{"formula": "CdF₄LiNa", "sg": "No. 74", "xc": "HSE06", "theoretical bandgap energy [eV]": 6.2}
{"formula": "MnP-type AsCo", "expt.": "band gap = 0 eV (metallic, no gap)", "xc": "HSE06", "theoretical bandgap energy [eV]": 0.0}
{"formula": "Sr3Rh2O7", "sg": "Ccce", "xc": "HSE06", "theoretical bandgap energy [eV]": 1.0}
{"formula": "BaCr₂Se₄", "sg": "No. 59", "xc": "HSE06", "theoretical bandgap energy [eV]": 1.7}